DFT results

Ru₂Ni₃CuAl₆ in P4mm, no. 99, neutral Ni-on-Cu antisite defect (Ni_Cu), 48-atom cell; r2SCAN+rVV10; density of states N(E) averaged over approximately EF ± 0.4 eV: 0.420 states/eV per atom
TiNi2Al5 in I4/mmm, neutral He interstitial, 32-atom cell; DFT-PBEsol; density of states N(E) averaged over approximately EF ± 0.4 eV: 0.355 states/eV per atom
Ca₂Au₄AgAl₃ in C222, no. 21; DFT-r2SCAN; density of states N(E) averaged over approximately EF ± 0.4 eV: 0.390 states/eV per atom
Sc₄PdAu₂Ga in R-3m, no. 166, In-for-Ga substitution (In_Ga), 1 in 4; DFT (LDA); density of states N(E) averaged over approximately EF ± 0.4 eV: 0.790 states/eV per atom
hcp Co in P63/mmc; HSE12s; density of states N(E) averaged over approximately EF ± 0.4 eV: 0.506 states/eV per atom; spin polarisation of the electronic states near the Fermi level: -61.05 %; largest on-site spin moment: 2.181 Bohr magnetons; vs experimental value: ordered moment 1.71 μB (powder, for Co)
PdGaF6 in P-1; DFT-r2SCAN; density of states N(E) averaged over approximately EF ± 0.4 eV: 0.359 states/eV per atom
V₂Ru₃ in I4/mmm, no. 139, Zr-for-vanadium substitution (Zr_V), 1 in 10; DFT-HSE06; density of states N(E) averaged over approximately EF ± 0.4 eV: 0.435 states/eV per atom
Hf₃ZrSe₆Te₂ in P2/m, no. 10, neutral interstitial H (Hᵢ), 24-atom cell; r2SCAN+D3(BJ); density of states N(E) averaged over approximately EF ± 0.4 eV: 0.163 states/eV per atom
MgRuNiGa in F-43m, no. 216, neutral Ni-on-Mg antisite defect (Ni_Mg), 32-atom cell; r2SCAN+rVV10; density of states N(E) averaged over approximately EF ± 0.4 eV: 0.449 states/eV per atom
Ti₇CN₆ in C2/m, no. 12; optB86b-vdW; density of states N(E) averaged over approximately EF ± 0.4 eV: 0.406 states/eV per atom
Ti6RhNi5 in C2/m; BEEF-vdW; density of states N(E) averaged over approximately EF ± 0.4 eV: 1.168 states/eV per atom
cubic Laves phase TaCr₂, Co-for-Ta substitution (Co_Ta), 1 in 8; DFT-PBEsol; density of states N(E) averaged over approximately EF ± 0.4 eV: 1.030 states/eV per atom; spin polarisation of the electronic states near the Fermi level: -6.68 %; total spin moment per cell: 1.915 Bohr magnetons; largest on-site spin moment: 1.185 Bohr magnetons
MgAuBiTe₃ in P2₁/m, no. 11; r2SCAN+SOC; density of states N(E) averaged over approximately EF ± 0.4 eV: 0.244 states/eV per atom
Ta7Ir in Pm-3, neutral O interstitial, 32-atom cell; DFT-HSE06; density of states N(E) averaged over approximately EF ± 0.4 eV: 0.594 states/eV per atom
Nb₂Mn₃Pt in R-3m, no. 166, Au-for-Pt substitution (Au_Pt), 1 in 4; DFT-r2SCAN; density of states N(E) averaged over approximately EF ± 0.4 eV: 0.967 states/eV per atom
L10 VIr in P4/mmm; LDA (VWN); density of states N(E) averaged over approximately EF ± 0.4 eV: 1.090 states/eV per atom